DFT results

Compound  Symmetry  System  Method  Result  experiment
sodium iodide  F-43m, cubic  -  HSE06  calculated smallest valence-to-conduction band separation at the same k-point 4.77 eV; mass per unit volume 2.74 g/cc  NaI (Fm-3m): band gap 5.8 eV, density 3.67 g/cm³ (undoped)
HgCd3Te4  P-43m, cubic  -  HSEsol  calculated smallest valence-to-conduction band separation at the same k-point 1.07 eV; calculated Eg^SOC 0.76 eV; mass per unit volume 6.41 g/cc; formation energy ΔEcp relative to the most competing phases 3 meV atom⁻¹  Cd0.75Hg0.25Te (alloy, F-43m): optical gap 1.15 eV (film, electrodeposited as x = 0.72, annealed at 300 C with Hg loss, optical absorption)
AsTeI  P3m1, trigonal  -  HSE06  calculated smallest valence-to-conduction band separation at the same k-point 1.55 eV  -
BiCdO2I  I4mm, tetragonal  -  HSE06  calculated smallest valence-to-conduction band separation at the same k-point 2.79 eV  BiCdO2I (alloy, I4/mmm): band gap 2.52 eV (nanostructure, optical absorption edge)
ZnAl2Se4  Fd-3m  -  HSE06+D3  calculated smallest valence-to-conduction band separation at the same k-point 2.61 eV; mass per unit volume 5.07 g/cc; formation energy ΔEcp relative to the most competing phases -32 meV atom⁻¹  density 4.84 g/cm³ (spinel, metastable high-pressure phase, X-ray density); ZnAl2Se4 (I-4): band gap 3.52 eV (13 K, optical energy gap)
CsHgF3  P4/mmm, tetragonal  -  HSE06  calculated smallest valence-to-conduction band separation at the same k-point 5.20 eV  -
Tl2InGaTe4  I-42m, tetragonal  -  HSE06  calculated smallest valence-to-conduction band separation at the same k-point 1.13 eV  Tl2InGaTe4 (alloy, I4/mcm): band gap 0.85 eV (thermal gap from resistivity and Hall carrier density)
LiScTiO4  Imma, orthorhombic  -  HSE06  calculated smallest valence-to-conduction band separation at the same k-point 4.16 eV  -
BiF3  Pnma  -  HSE06  calculated smallest valence-to-conduction band separation at the same k-point 6.27 eV  -
TaI3Br  C2/m  -  HSE06  calculated smallest valence-to-conduction band separation at the same k-point 1.18 eV; calculated Eg^SOC 0.97 eV  -
ThI2F2  I-42d, tetragonal  -  HSE06  calculated smallest valence-to-conduction band separation at the same k-point 4.11 eV  -
LiAlSiTe4  I-4  -  HSEsol  calculated smallest valence-to-conduction band separation at the same k-point 2.69 eV; mass per unit volume 4.38 g/cc; formation energy ΔEcp relative to the most competing phases 15 meV atom⁻¹  -
Ba4Pa2O9  C2, monoclinic  no spin  r2SCAN  calculated smallest valence-to-conduction band separation at the same k-point 3.65 eV  -
KAg2SbS4  I-42m  -  HSE06  calculated smallest valence-to-conduction band separation at the same k-point 2.27 eV  -
TlTaO3  Fd-3m, cubic  -  r2SCAN  calculated smallest valence-to-conduction band separation at the same k-point 1.45 eV  -
rhombohedral LaAlO3  R-3c  -  r²SCANh  calculated smallest valence-to-conduction band separation at the same k-point 5.28 eV; mass per unit volume 6.55 g/cc; formation energy ΔEcp relative to the most competing phases -73 meV atom⁻¹  band gap 5.6 eV (perovskite), density 6.532 g/cm³ (perovskite, from unit-cell volume)
Ca2NiO2(PO4)  Cmc2_1, orthorhombic  -  r²SCAN+U  calculated smallest valence-to-conduction band separation at the same k-point 1.74 eV  -
Cs2PdCl2F4  I4/mmm  -  HSE06  calculated smallest valence-to-conduction band separation at the same k-point 2.95 eV  -
LuCu2ScS4  Pm  -  HSE06  calculated smallest valence-to-conduction band separation at the same k-point 2.24 eV  -
NaCaBiI6  P312, trigonal  -  vdW-DF-cx  calculated smallest valence-to-conduction band separation at the same k-point 2.39 eV  -
lithium tetrathiophosphate  P-43m, cubic  -  r2SCAN  calculated smallest valence-to-conduction band separation at the same k-point 1.97 eV  -
BaCoO2  P3_121, trigonal  -  HSE06  calculated smallest valence-to-conduction band separation at the same k-point 2.61 eV  -
Na4AsI  P4/mmm  -  HSE06  calculated smallest valence-to-conduction band separation at the same k-point 1.29 eV  -
TlY2Cl7  P1, triclinic  -  HSE06  calculated smallest valence-to-conduction band separation at the same k-point 5.47 eV; mass per unit volume 3.43 g/cc  TlY2Cl7 (phase not stated): density 3.77 g/cm³ (single crystal, 5% Ce-doped)
bismuth(III) oxyiodide  P4/nmm, tetragonal  -  HSE06  calculated smallest valence-to-conduction band separation at the same k-point 2.73 eV; mass per unit volume 7.32 g/cc; formation energy ΔEcp relative to the most competing phases -17 meV atom⁻¹  smallest direct gap 1.94 eV (298 K, optical absorption), density 7.922 g/cm³ (tetragonal, 298 K)
Ag2IrO2(AsO4)  P-1, triclinic  -  r2SCAN  calculated smallest valence-to-conduction band separation at the same k-point 0.69 eV  -
RuBe4Si  F-43m, cubic  -  HSE06  calculated smallest valence-to-conduction band separation at the same k-point 0.40 eV  -
barium manganese tetrafluoride  Cmc2_1, orthorhombic  -  HSE06  calculated smallest valence-to-conduction band separation at the same k-point 5.26 eV  -
AcAlCl6  C2  -  HSE06  calculated smallest valence-to-conduction band separation at the same k-point 6.58 eV  -
half-Heusler LiCdAs  -  -  HSE06  calculated smallest valence-to-conduction band separation at the same k-point 0.69 eV  -
Cu2AlBS4  I-42m  -  HSE06  calculated smallest valence-to-conduction band separation at the same k-point 2.57 eV  -
strontium diiodide  Pnma, orthorhombic  -  HSE06+D3  calculated smallest valence-to-conduction band separation at the same k-point 4.60 eV; mass per unit volume 4.69 g/cc; formation energy ΔEcp relative to the most competing phases -694 meV atom⁻¹  SrI2 (Pbca): density 4549 kg/m³ (298 K)